According to PW91, CuGaAsBr (No. 24) (-2.25% uniaxial deformation along [100]) has an atomic volume of 25.0 Å³/atom.

At the PBE level, Mg2GeSnN4 (Pc) (-1% biaxial strain in the (001) plane) shows an atomic volume of 13.0 Å³/atom.

According to optB88-vdW, ordered Hg0.5Zn0.5SnO2 (No. 99) has an atomic volume of 18.0 Å³/atom.

At the PET-OMat-S (machine-learned potential) level, D022 tantalum trialuminide (+2% uniaxial deformation along [001]) shows an atomic volume of 16.2 Å³/atom. In the lab, unstrained TaAl3 (I4/mmm) shows a volume of 15.75 Å³/atom (293 K, diffraction).

According to PBE, TaSiCSn (No. 25) has an atomic volume of 17.1 Å³/atom.

According to GFN1-xTB (tight binding), InGa4As5 (R3m) (at 4 GPa) has an atomic volume of 22.9 Å³/atom.

According to PET-OMAD-S (machine-learned potential), spinel CoNi2S4 (Fd-3m) (-1.2% biaxial strain in the (001) plane) has an atomic volume of 13.8 Å³/atom.

According to r2SCAN+rVV10, Cs3CoF6 (Fm-3m) (remark: not the ground state) has an atomic volume of 20.4 Å³/atom.

At the PBEsol level, MnFePtPd (Cmmm) shows an atomic volume of 13.8 Å³/atom.

According to SevenNet-l3i5 (machine-learned potential), indium (No. 229) (-1% uniaxial deformation along [111]) has an atomic volume of 27.8 Å³/atom. In the lab, unstrained In (I4/mmm) shows a volume of 26.02 Å³/atom (diffraction).

At the PET-OMAD-S (machine-learned potential) level, Sn3Al (No. 123) shows an atomic volume of 23.9 Å³/atom.

At the PBE level, LuNi5 (No. 191) shows an atomic volume of 13.4 Å³/atom. As measured, it has a volume of 13.39 Å³/atom (diffraction).

At the PBE+D3(BJ) level, VSe2 (P-3m1) shows an atomic volume of 18.8 Å³/atom.

At the PET-MAD-S 1.6+D3(BJ) (machine-learned potential) level, SnCO4 (Cc) (-1% biaxial strain in the (001) plane) shows an atomic volume of 11.6 Å³/atom.

At the MACE-MPA-0+D3(BJ) (machine-learned potential) level, NaTaSO2 (P4/mmm) (-1% biaxial strain in the (110) plane) shows an atomic volume of 15.3 Å³/atom.

According to r2SCAN, HfTi2Ta3N6 (No. 25) has an atomic volume of 10.5 Å³/atom.

According to r2SCAN, NbMoPt6 (P-6m2) has an atomic volume of 15.5 Å³/atom.

At the PBEsol level, Cu2In2SnSb (No. 115) ((001) plane strained biaxially by +4.5%) shows an atomic volume of 22.5 Å³/atom.

At the PBE level, IrFe2Ni (P3m1) shows an atomic volume of 12.5 Å³/atom.

According to PBE, PrCo2Sn9 (No. 191) has an atomic volume of 24.9 Å³/atom.

At the LDA level, LiSnN (P63mc) shows an atomic volume of 14.7 Å³/atom.

According to PBEsol, ordered In0.25Ga0.75Sb (No. 115) has an atomic volume of 30.1 Å³/atom.

According to SevenNet-0+D3(BJ) (machine-learned potential), ordered Hf0.5Zr0.5O2 (No. 115) has an atomic volume of 11.2 Å³/atom.

At the EAM (force field) level, PtCu5Al2 (No. 166) shows an atomic volume of 12.9 Å³/atom.